crystal	space group	case	functional	cell volume per atom [Å³/atom]	lab value
rhombohedral HfWC2	R-3m	-	DFT (LDA)	11	-
AgGaS2	Amm2	-	DFT (LDA)	21	AgGaS2 (I-42d): volume = 21.30 Å³/atom (diffraction)
cubic CuPd2Mn	Fm-3m	-	MACE-MPA-0 (machine-learned potential)	14	-
PbV2O6	Pnma	-	PET-OMat-S (machine-learned potential)	13	-
hexagonal Sn2RbAsBr2	P-6m2	-	DFT-PBE	33	-
cubic Mg3As2	Pn-3m	ε_biax = +2.4% in the (001) plane	PET-OMat-S+D3(BJ) (machine-learned potential)	24	unstrained Mg3As2 (Pn-3m): volume = 22.70 Å³/atom (diffraction)
rhombohedral ordered GaP0.2As0.8	R3m	ε_biax = -1% in the (0001) plane	CHGNet 0.3.0 (machine-learned potential)	23	-
rhombohedral InSbSeTe2	R3m	-	PBE+D3(BJ)	29	-
Cs2IBr	Fm-3m	-	DFT-PBE	48	-
RuCoNi2Ge4	Pm	+1.5% biaxial strain in the (001) plane	DFT-PBEsol	14	-
B1 LaP	-	-	AM05	27	volume = 27.18 Å³/atom (diffraction)
Ag	Fm-3m	at 2 GPa	GFN1-xTB (tight binding)	19	Ag (Fm-3m) at ambient pressure: volume = 17.05 Å³/atom (293 K, diffraction)
orthorhombic ordered Ge0.375Si0.625	Amm2	-1.6% axial strain in the [010] direction	DFT-r2SCAN	21	-
cubic AlN	F-43m	-	TPSS	11	AlN (P63mc): volume = 10.43 Å³/atom (diffraction)
trigonal GeSi2	P-3m1	ε_biax = +3.6% in the (0001) plane	DFT-r2SCAN	22	-
monoclinic ordered Si0.5Ge0.5	Cm	-	DFT-PBE	22	-